{"formula": "Ga7AlSbP2As5", "sg": "Pm", "xc": "PBEsol", "calculated E_g [eV]": 0.23}
{"formula": "ferroelectric sodium nitrite", "case": "(010) slab, 5.4 Å film", "xc": "PBE0@PBE", "calculated E_g [eV]": 5.28, "lab value": "bulk NaNO2 (Imm2): optical gap 3.22 eV (77 K, optical absorption onset)"}
{"formula": "PbSiC₂", "sg": "R3m", "xc": "HSE06@PBE", "calculated E_g [eV]": 1.33}
{"formula": "RuNiSi2", "sg": "P4/mmm", "case": "(110) surface, 8.2 Å film", "xc": "RPBE", "calculated E_g [eV]": 0.00}